{"compound": "K₄GeCS₆", "space_group": "Cm", "system": "constrained to the Ag₄GeCS₆ lattice", "method": "HSE06@PBE", "theoretical band-gap energy [eV]": 2.80}
{"compound": "Fe2P-type Pt₂Ge", "method": "DFT-PBEsol", "theoretical band-gap energy [eV]": 0.00}
{"compound": "Hf₃ZrS₄Se₄", "space_group": "P3m1", "system": "+2.4% (0001) biaxial strain, out-of-plane dimension fixed", "method": "PBE+D3(BJ)", "directional harmonic mean hole mass ⟨1/m_h*⟩⁻¹ [mₑ]": 0.673, "elastic strain energy [meV atom⁻¹]": 11.97, "direction-averaged in-plane stress σ_ip (positive for tension) [GPa]": 3.408}
{"compound": "tetragonal lead titanium oxide", "space_group": "P4mm", "system": "+1.6% (001) biaxial strain, out-of-plane dimension fixed", "experimental value": "unstrained PbTiO3 (tetragonal perovskite, P4mm): highest zone-centre phonon 626.8 cm⁻¹ (ceramic, 300 K, unpolarised Raman)", "method": "DFT-PBE", "remark": "doubtful: it relaxed to a cell whose proportions differ from the given one's by over 8%; without LO-TO splitting", "highest-frequency Γ mode without LO–TO splitting [cm^-1]": 772}
{"compound": "HfMo2N3", "space_group": "C2/m", "system": "C2/m order with 50% unlike pairs", "method": "SCAN", "remark": "doubtful: it includes the strain energy of another functional's geometry", "enthalpy of formation [eV per atom]": -0.90}
{"compound": "beta-GaSe", "space_group": "P63/mmc", "system": "at 1.5 GPa", "experimental value": "GaSe (hexagonal layered (beta), P63/mmc) at ambient pressure: highest zone-centre phonon 306.4 cm⁻¹ (single crystal, Raman scattering)", "method": "BLYP+D3", "remark": "without LO-TO splitting", "highest-frequency Γ mode without LO–TO splitting [cm^-1]": 303}
{"compound": "ordered AlP₀.₇₅As₀.₂₅", "space_group": "Cm", "system": "-1.2% strain applied along the [010] axis", "method": "HSE06@PBE", "theoretical band-gap energy [eV]": 2.05}
{"compound": "ordered CdSe₀.₅Te₀.₅", "space_group": "P-4m2", "method": "DFT-PBE", "single-crystal elastic constant C33 [GPa]": 50.12, "single-crystal elastic constant C44 [GPa]": 18.67, "Poisson's ratio (Hill)": 0.347, "polycrystalline longitudinal sound velocity [km/s]": 3.274, "isotropic aggregate V_S [km/s]": 1.584, "Debye temperature Θ_D from the average sound velocity [K]": 165.1}
{"compound": "HfZrCrN₃", "space_group": "Imm2", "method": "DFT-PBEsol", "remark": "doubtful", "enthalpy of formation [eV per atom]": -1.46}
{"compound": "IrSi", "space_group": "Pm-3m", "method": "PW91", "remark": "without LO-TO splitting", "highest-frequency Γ mode without LO–TO splitting [cm^-1]": 164}
{"compound": "BaPbTi₂O₆", "space_group": "Amm2", "system": "uniaxially strained by +1.6% along [001], zero transverse strain", "method": "DFT-PBEsol", "elastic strain energy [meV atom⁻¹]": 1.399, "σ (uniaxial, tension positive) [GPa]": 2.595}
{"compound": "La₂ScTiO₆", "space_group": "Pm", "system": "constrained to the La₂LuScO₆ lattice", "method": "WC", "theoretical band-gap energy [eV]": 0.00}
{"compound": "AuPb₄", "space_group": "Ccce", "method": "DFT-r2SCAN", "volume per atom [A^3/atom]": 29.1}
{"compound": "α-trisilicon tetranitride", "experimental value": "volume 10.49 Å³/atom (diffraction)", "method": "PET-OMat-S (machine-learned potential)", "volume per atom [A^3/atom]": 10.7}
{"compound": "Ni₈CAs", "space_group": "P4/mmm", "method": "DFT-PBE", "N(E) within ~0.2 eV of E_F [states/eV per atom]": 1.352, "spin polarization near E_F [%]": -38.26, "maximum local spin moment [μB]": 0.691}
{"compound": "LiH", "space_group": "Fm-3m", "system": "+0.8% uniaxial strain along [111]", "method": "PBEsol+D3(BJ)", "theoretical band-gap energy [eV]": 2.67}
{"compound": "CoCu", "space_group": "P-6m2", "system": "+2% strain applied along the [11-20] axis", "method": "DFT-r2SCAN", "net spin moment [μ_B/atom]": 0.91}
{"compound": "ordered Si₁.₅Ge₀.₅C", "space_group": "Cm", "method": "GFN1-xTB (tight binding)", "remark": "without LO-TO splitting", "highest-frequency Γ mode without LO–TO splitting [cm^-1]": 756}
{"compound": "Hf₂RuNi", "space_group": "P4/mmm", "system": "(001) biaxial strain, ε = +2%", "method": "PET-OMAD-S (machine-learned potential)", "volume per atom [A^3/atom]": 16.4}
{"compound": "InZnSiN3", "space_group": "Cc", "system": "+2.4% biaxial strain in the (001) plane, other dimensions held", "method": "GW (G₀W₀@PBE)", "theoretical direct gap E_g,dir [eV]": 2.697}
{"compound": "BaMnPbBi", "space_group": "Imm2", "system": "+1.2% strain applied along the [001] axis", "method": "DFT-PBE", "a-axis lattice constant [Å]": 4.541, "lattice parameter b [Å]": 4.636, "unit-cell edge length c [Å]": 25.19, "ρ [g cm⁻³]": 7.620, "mean distance to the closest neighbouring atom [Å]": 3.126, "shortest bond length from Ba to its first coordination sphere [Å]": 3.576}
{"compound": "ordered Ba₀.₅Ca₀.₅H₂", "space_group": "Pmn2₁", "method": "DFT-PBEsol", "directional harmonic mean hole mass ⟨1/m_h*⟩⁻¹ [mₑ]": 1.075, "arithmetic mean of the Voigt and Reuss shear moduli [GPa]": 19.21, "VRH Young's modulus [GPa]": 49.07, "Poisson's ratio (Hill)": 0.277, "polycrystalline longitudinal sound velocity [km/s]": 4.239}
{"compound": "Si₆GeC₅", "space_group": "P31m", "system": "uniaxially strained by +3% along [11-20], zero transverse strain", "method": "PET-MAD-S 1.6+D3(BJ) (machine-learned potential)", "elastic strain energy [meV atom⁻¹]": 12.68, "σ (uniaxial, tension positive) [GPa]": 11.31}
{"compound": "CoAg2Al", "space_group": "P3m1", "method": "EAM (force field)", "volume per atom [A^3/atom]": 15.5}